Calculated properties

triclinic C6H4ClNO2 (space group P1) (at 2 GPa) was studied in HSE06+D3(BJ) (remark: doubtful), where its directionally averaged hole effective mass (harmonic mean) equals 3.133 mₑ.
SrCaFeN2 (space group C2/m) (-2.25% uniaxial strain along [100]) was studied in r²SCAN, where its directionally averaged hole effective mass (harmonic mean) equals 2.074 mₑ, its maximum local spin moment equals 2.823 μB, its strain energy equals 1.142 meV atom⁻¹ and its uniaxial stress (tension positive) equals -0.744 GPa.
trigonal ordered Hg0.375Mg0.625S0.875Se0.125 (space group P3m1) (-1% biaxial strain in the (0001) plane) was studied in rSCAN, where its directionally averaged hole effective mass (harmonic mean) equals 0.487 mₑ.
Within PBEsol+D3(BJ), Pb3STe2 (space group P3m1) is found to have a directionally averaged hole effective mass (harmonic mean) of 0.339 mₑ.
monoclinic ordered RbTe0.75Se0.25 (space group Pm) (+3% biaxial strain in the (001) plane) was studied in GLLB-SC, where its directionally averaged hole effective mass (harmonic mean) equals 0.892 mₑ.
rhombohedral ordered Al0.5Ga1.5O3 (space group R3) (+2% biaxial strain in the (0001) plane) was studied in LDA, where its directionally averaged hole effective mass (harmonic mean) equals 1.581 mₑ.
Within GGA-PBEsol, rhombohedral CdPb4S5 (space group R-3m) is found to have a directionally averaged hole effective mass (harmonic mean) of 0.227 mₑ.
rhombohedral Ag3LiNaKP2 (space group R3m) was studied in vdW-DF-cx, where its directionally averaged hole effective mass (harmonic mean) equals 0.217 mₑ.
Within optB88-vdW, CaPbTl2Se2Br2 (space group R3m) (+3.6% shear strain between [0001] and [11-20]) is found to have a directionally averaged hole effective mass (harmonic mean) of 0.385 mₑ.
Within HLE17, spinel cadmium aluminate (space group Fd-3m) (at 4 GPa) (remark: doubtful) is found to have a directionally averaged hole effective mass (harmonic mean) of 0.948 mₑ.
trigonal AlRbSe2O8 (space group P-3m1) was studied in optB88-vdW (remark: doubtful), where its directionally averaged hole effective mass (harmonic mean) equals 2.596 mₑ.
Within MVS, hexagonal delafossite CuYO2 (+2.4% biaxial strain in the (10-10) plane, other dimensions held) (remark: doubtful) is found to have a directionally averaged hole effective mass (harmonic mean) of 1.977 mₑ.
trigonal BiCdCsBr6 (space group P312) was studied in WC (remark: doubtful: it relaxed to a cell whose proportions differ from the given one's by over 8%), where its directionally averaged hole effective mass (harmonic mean) equals 1.647 mₑ, its Voigt–Reuss–Hill shear modulus equals 4.30 GPa and its second-order elastic constant C44 equals 4.32 GPa.
orthorhombic HfO3 (space group Cmcm) was studied in N12 (remark: doubtful), where its directionally averaged hole effective mass (harmonic mean) equals 3.527 mₑ.
Within r²SCAN, rhombohedral TiIn2CoO6 (space group R3) (+1.5% biaxial strain in the (0001) plane) (remark: doubtful) is found to have a directionally averaged hole effective mass (harmonic mean) of 4.887 mₑ.
Within r²SCAN, orthorhombic Zn3PbSe3Te (space group Imm2) (on the lattice of CdZn3Se3Te) (remark: doubtful: the gap is so narrow that the bands may be inverted) is found to have a directionally averaged hole effective mass (harmonic mean) of 0.404 mₑ.
Within r²SCAN, trigonal ordered Sc0.5Ga0.5N (space group P-3m1) is found to have a directionally averaged hole effective mass (harmonic mean) of 0.588 mₑ and a median energy of optical excitations of 5.980 eV.
triclinic C5H6N2O5 (space group P-1) (-1.2% biaxial strain in the (001) plane) was studied in rVV10, where its directionally averaged hole effective mass (harmonic mean) equals 2.233 mₑ, its strain energy equals 0.314 meV atom⁻¹ and its direction-averaged in-plane stress σ_ip (positive for tension) equals -0.435 GPa.
Within GGA-PBEsol, hexagonal PtMgO3 (space group P6322) is found to have a directionally averaged hole effective mass (harmonic mean) of 2.550 mₑ, a Voigt–Reuss–Hill shear modulus of 39.23 GPa, a Hill-averaged Young's modulus of 105.9 GPa, a second-order elastic constant C11 of 166.7 GPa and a second-order elastic constant C12 of 76.81 GPa.
Within LDA, monoclinic BaTeCl (space group C2/m) is found to have a directionally averaged hole effective mass (harmonic mean) of 0.812 mₑ.
Measurements on MnI2 (trigonal, P-3m1) find an ordered moment of 4.6 μB (for Mn, 1.3 K). Within HSE06+D3(BJ), MnI2 (space group C2/m) is found to have a directionally averaged hole effective mass (harmonic mean) of 0.685 mₑ and a maximum local spin moment of 4.684 μB.
Within r²SCAN, monoclinic ordered Al0.75Ga0.25O (space group C2) (-1% biaxial strain in the (001) plane) is found to have a directionally averaged hole effective mass (harmonic mean) of 1.101 mₑ, a median energy of optical excitations of 7.541 eV, a strain energy of 2.878 meV atom⁻¹ and a direction-averaged in-plane stress σ_ip (positive for tension) of -3.381 GPa.
Within GGA-PBEsol, orthorhombic Al2SiO5 (space group Pnnm) (at 16 GPa) is found to have a directionally averaged hole effective mass (harmonic mean) of 3.229 mₑ and a median energy of optical excitations of 13.28 eV.
Experimentally, unstrained CsPbBr3 (Pnma) has a hole mass of 0.24 m_e (single crystal, angle-resolved photoelectron spectroscopy). Within r2SCAN+rVV10, orthorhombic CsPbBr3 (space group Pnma) (-1.5% biaxial strain in the (010) plane) is found to have a directionally averaged hole effective mass (harmonic mean) of 1.445 mₑ.